Computed values

When the Pt-Co-Pd-Ni compound PtCo2PdNi4 in Pmmm, No. 47 is calculated with PET-OMat-S (machine-learned potential), the volume is 12.1 Å³ per atom.

We ran r2SCAN+rVV10 on krypton (Kr) in Im-3m, No. 229 (at p = 4 GPa) and found that its volume is 32.1 Å³ per atom.

When the Mn-Co-Ni compound MnCo2Ni in P4/mmm, No. 123 is calculated with DFT (LDA) (remark: not the ground state; doubtful), the volume is 9.8 Å³ per atom.

We ran DFT-PBEsol on Pb5SnZnSe7 (lead tin zinc selenide) in R3m, No. 160 (ε_[0001] = +2%, uniaxial) and found that its volume is 26.7 Å³ per atom.

When calcium metavanadate (CaV2O6) in C2/m, No. 12 (ε_[010] = -0.5%, uniaxial) is calculated with DFT-PBEsol, the volume is 14.6 Å³ per atom.

When the W-Ni compound WNi8 in I4/mmm, No. 139 (ε_[100] = -2.4%, uniaxial) is calculated with DFT-r2SCAN, the volume is 10.8 Å³ per atom.

When YNi2Zn in Pmma is calculated with PET-OMat-S (machine-learned potential), the volume is 16.1 Å³ per atom.

When the W-Co-Ni compound WCo2Ni in P4/mmm, No. 123 is calculated with vdW-DF-C09, the volume is 11.4 Å³ per atom.

We ran DFT-PBEsol on the Au-Sn compound AuSn in P6/mmm, No. 191 and found that its volume is 23.7 Å³ per atom. Experiment gives AuSn (P63/mmc) a volume of 22.35 Å³/atom (diffraction).

When Ba2Mg4Au2ZnCd in P4mm, No. 99 is calculated with r2SCAN+rVV10, the volume is 25.9 Å³ per atom.

When tetragonal scheelite bismuth vanadium tetraoxide is calculated with DFT-HSE06, the volume is 12.7 Å³ per atom. Measurements on BiVO4 (Pbcn) find a volume of 13.51 Å³/atom (diffraction).

When CuCd2GaS4 (copper cadmium gallium sulfide) in I-42m, No. 121 (ε_[001] = -0.5%, uniaxial) is calculated with DFT-r2SCAN, the volume is 21.8 Å³ per atom.